Simulation summary

When Y4Ni3Zn (space group Pmm2) is calculated with r²SCAN, the volume per atom is 20.8 Å3/atom.

When Sr2FeAlO6 (space group P4/mmm) is calculated with r2SCANh, the volume per atom is 10.9 Å3/atom.

Experiment gives BaS (Fm-3m) a volume of 32.58 Å³/atom (diffraction). We ran r²SCAN on rock-salt barium sulphide and found that its volume per atom is 33.1 Å3/atom.

When MnMoO4 (C2/m) is measured, the volume is 14.23 Å³/atom (diffraction). We ran r2SCAN+U+rVV10 on α-manganese molybdate (space group #12) and found that its volume per atom is 14.2 Å3/atom.

We ran r²SCAN on MnFe4Ga (space group #164) and found that its volume per atom is 12.2 Å3/atom.

When ZrNb3In2C2 (space group #156) is calculated with r²SCAN, the volume per atom is 16.4 Å3/atom.

We ran r²SCAN on CuGaOS (space group #14) and found that its volume per atom is 16.8 Å3/atom.

We ran r²SCAN on Ti5TaOs4 (space group P4/mmm) and found that its volume per atom is 15.2 Å3/atom.

When NaBi (space group P4/mmm) is calculated with r²SCAN, the volume per atom is 28.2 Å3/atom.

We ran r²SCAN on sodium tetrathiostannate (space group #114) and found that its volume per atom is 23.7 Å3/atom.

When V3AsTe3 (space group #176) (without spin polarization) is calculated with r2SCAN+rVV10, the volume per atom is 21.5 Å3/atom.

In the lab, Bi4Te3 (R-3m) shows a volume of 34.22 Å³/atom (diffraction). We ran optB88-vdW on pilsenite (Bi4Te3) (space group #166) and found that its volume per atom is 35.5 Å3/atom.

Measurements on CaTiO3 (Pnma) find a volume of 11.17 Å³/atom (298 K, diffraction). When orthorhombic perovskite calcium titanium oxide is calculated with r²SCAN, the volume per atom is 11.1 Å3/atom.

We ran HSE on Zn2Cr3O8 (space group P63mc) and found that its volume per atom is 10.4 Å3/atom.

Measurements on SmCrO3 (Pm-3m) find a volume of 11.50 Å³/atom (diffraction). We ran r2SCAN+U on samarium chromite (space group #62) and found that its volume per atom is 11.3 Å3/atom.

As measured, CoNb2O6 (Pbcn) has a volume of 11.32 Å³/atom (diffraction). We ran r²SCAN on cobalt niobate (space group #136) and found that its volume per atom is 11.4 Å3/atom.

When Ti3CAs (space group #63) is calculated with r²SCAN, the volume per atom is 13.7 Å3/atom.

Experiment gives CaAl4O7 (C2/c) a volume of 12.42 Å³/atom (295 K, diffraction). When CaAl4O7 (space group C2/c) is calculated with r²SCAN, the volume per atom is 12.4 Å3/atom.

When Zn2OS (space group #122) is calculated with r²SCAN, the volume per atom is 15.2 Å3/atom.

We ran r²SCAN on Ca2RuH4 (space group Cmcm) and found that its volume per atom is 13.1 Å3/atom.

Experiment gives FeAl2O4 (Fd-3m) a volume of 9.69 Å³/atom (diffraction). When iron(II) aluminate (space group #141) is calculated with r2SCAN+U, the volume per atom is 9.7 Å3/atom.

In the lab, GeTe (Fm-3m) shows a volume of 27.16 Å³/atom (diffraction). When gamma-germanium monotelluride (space group #62) (without spin polarization) is calculated with r2SCAN+rVV10, the volume per atom is 26.8 Å3/atom.

We ran r²SCAN on Sr2BiIrO6 (space group #148) and found that its volume per atom is 14.3 Å3/atom.

We ran r2SCAN+U on Na2LiCu(CO3)(PO4) (space group P21/m) and found that its volume per atom is 11.0 Å3/atom.